1. C10H20N2O6 (P21/c): r2SCAN+rVV10 density of states effective mass for electrons 20 m₀, conduction-band effective DOS at room temperature 2.3e+21 per cm³, energy separation to the next conduction band 0.00 eV, density of states effective mass of holes 26 m₀, hole effective density of states (Nv) at room temperature 3.3e+21 per cm³, energy separation ΔE to the next valence band 0.00 eV
2. tetragonal Hg₂Cd₂ZnTe₅ (I-4m2): r2SCAN+rVV10 density of states effective mass for electrons 0.051 m₀, conduction-band effective DOS at room temperature 2.9e+17 per cm³, energy separation to the next conduction band 1.60 eV, mh 0.49 m₀, density of states effective mass of holes 1.1 m₀, hole effective density of states (Nv) at room temperature 2.7e+19 per cm³
3. monoclinic TlBaNbSe₄ (P2₁/m): r2SCAN+rVV10 mean Bader atomic volume of thallium 32.1 Å³, mean Bader atomic volume of barium 27.9 Å³, mean Bader atomic volume of niobium 15.4 Å³, mean Bader atomic volume of selenium 37.5 Å³
4. K4BeP2 (R-3m): r2SCAN+rVV10 electron band mass 0.34 m₀
5. monoclinic C₁₁H₁₁F₂NO₃ (P2₁): r2SCAN+rVV10 energy above hull (E_hull) 227 meV atom⁻¹, cohesive energy Ec 4.94 eV per atom, theoretical density 1.55 g/cc
6. monoclinic BiCrSe₃ (P2₁/m): r2SCAN+rVV10 shifted to the HSE06 gap n∞ 3.66, high-frequency relative permittivity 13.4, index of refraction n for 589 nm light 4.03, Δn (long-wavelength limit) 0.508, birefringence at 589 nm 0.893, direct absorption onset at α = 1 μm⁻¹ 0.75 eV
7. tetragonal AgCuCdSiTe₄ (I-4): r2SCAN+rVV10 modulus of elasticity in shear 18.6 GPa, modulus of elasticity in tension 49.8 GPa, Poisson's ratio σ 0.34, theoretical density 5.85 g/cc, hydrostatic bulk modulus 52.2 GPa, A^U 0.83
8. orthorhombic SrAl₃AmO₇ (Cmm2): r2SCAN meta-GGA magnetic moment per atom 0.00 Bohr magnetons per atom
9. monoclinic C₈H₂₀ClLiO₈ (C2/c): r2SCAN+rVV10 density of states effective mass for electrons 2.8 m₀, conduction-band effective DOS at room temperature 1.2e+20 per cm³, energy separation to the next conduction band 0.17 eV, mh 13 m₀, density of states effective mass of holes 13 m₀, hole effective density of states (Nv) at room temperature 1.2e+21 per cm³
10. C49-TiSi₂: r2SCAN meta-GGA modulus of elasticity in shear 116 GPa, modulus of elasticity in tension 270 GPa, Poisson's ratio σ 0.17, theoretical density 4.07 g/cc, hydrostatic bulk modulus 131 GPa, A^U 0.29 [observed: density = 3.9 g/cm³ (C49); TiSi2 (C49, Cmcm): Young's modulus = 142 GPa (film, wafer curvature); TiSi2 (Cmcm): Poisson's ratio = 0.27 (film, substrate curvature and X-ray diffraction); TiSi2 (Fddd): shear modulus = 116.9 GPa (single crystal, Hill average of Nakamura's measured elastic constants), bulk modulus = 148.9 GPa (single crystal, Hill average of Nakamura's measured elastic constants)]
11. orthorhombic ScMg₂Sn₂ (Cmcm): r2SCAN meta-GGA mean Bader atomic volume of scandium 13.5 Å³, mean Bader atomic volume of magnesium 13.2 Å³, mean Bader atomic volume of tin 36.9 Å³
12. monoclinic Ni₄Cu₃Zn₂ (C2/m): r2SCAN meta-GGA real relative permittivity (n² − k²) at 633 nm -6.3, optical dielectric constant (imaginary part, 633 nm) 17